DFT (r2SCAN) run on GeSi2Ti2Zr in Cmmm, No. 65, at 15 GPa finished: N(E) within ~0.2 eV of E_F = 0.456 states/eV per atom
r2SCAN+rVV10 run on BGaNP in P-6m2, No. 187 (remark: doubtful) finished: N(E) within ~0.2 eV of E_F = 0.180 states/eV per atom
DFT (r2SCAN) run on Ag3In3SnSb (silver indium tin antimonide) in Pmm2, No. 25, -1.2% uniaxial strain along [010] finished: N(E) within ~0.2 eV of E_F = 0.352 states/eV per atom
rev-vdW-DF2 run on CHf4N3 in Cmmm, No. 65, -1% biaxial strain in the (001) plane finished: N(E) within ~0.2 eV of E_F = 0.262 states/eV per atom
DFT-PBEsol run on dhcp Mg in P6_3/mmc, No. 194, started as P63/mmc (remark: doubtful) finished: N(E) within ~0.2 eV of E_F = 0.463 states/eV per atom, mean carrier speed at the Fermi energy = 8.823 10⁵ m/s
AM05 run on Fe-Co-Pt compound FeCo2Pt in Pmmm, No. 47 finished: N(E) within ~0.2 eV of E_F = 1.077 states/eV per atom, mean carrier speed at the Fermi energy = 2.805 10⁵ m/s, spin polarisation in the vicinity of the Fermi level = -42.86 %, maximum atom-resolved spin moment = 2.604 μB
LDA (VWN) run on TiSnS2Se2, sheet, on the lattice of HfSnS2Se2 finished: N(E) within ~0.2 eV of E_F = 0.241 states/eV per atom
optB88-vdW run on rock-salt ZrN in Fm-3m finished: N(E) within ~0.2 eV of E_F = 0.336 states/eV per atom, mean carrier speed at the Fermi energy = 10.20 10⁵ m/s, shear modulus (VRH average) = 145.6 GPa, Young's modulus E in the Hill approximation = 366.7 GPa, elastic constant C11 = 531.5 GPa, elastic constant C12 = 114.8 GPa; vs experimental value: shear modulus 159 GPa (NaCl type), Young's modulus 510 GPa (fcc), C11 471 GPa (295 K, neutron scattering), C12 88 GPa (295 K, neutron scattering)
r2SCAN+rVV10 run on ZrNbGe4 (zirconium niobium germanide) in F222, No. 22, on the lattice of TiNbGe4 finished: N(E) within ~0.2 eV of E_F = 0.276 states/eV per atom
DFT-PBE run on Cu3Au-type Pt3Zn, +3% uniaxial strain along [001] finished: N(E) within ~0.2 eV of E_F = 0.900 states/eV per atom, strain energy per atom = 5.490 meV/atom, σ (uniaxial, tension positive) = 4.095 GPa
DFT (LDA) run on Nd2CuO4 in I4/mmm, on the lattice of Gd2CuO4 finished: N(E) within ~0.2 eV of E_F = 2.674 states/eV per atom, spin polarisation in the vicinity of the Fermi level = 97.36 %, maximum atom-resolved spin moment = 2.703 μB; vs experimental value: unstrained Nd2CuO4 (I4/mmm): ordered moment 1.3 μB (for Nd, 0.4 K, neutron diffraction)
DFT (r2SCAN) run on InGe (indium germanide) in I-4m2, No. 119 finished: N(E) within ~0.2 eV of E_F = 0.469 states/eV per atom, mean carrier speed at the Fermi energy = 10.38 10⁵ m/s